MgZnCl₄, two-dimensional (2D) nanosheet | HSE06@PBE | calculated smallest direct gap: 6.070 eV
tetragonal MgZnO₂ (P4/mmm), -1.5% biaxial strain in the (100) plane | GW (G₀W₀@PBE) | calculated smallest direct gap: 4.305 eV [observed: MgZnO2 (alloy, P63mc): band gap 4.5 eV (film)]
BaHfO2F2 (R3m) | GLLB-SC | calculated smallest direct gap: 7.707 eV
BaFe2S4 (P6322), +1% uniaxial strain along [11-20] | PBEsol | calculated smallest direct gap: 0.452 eV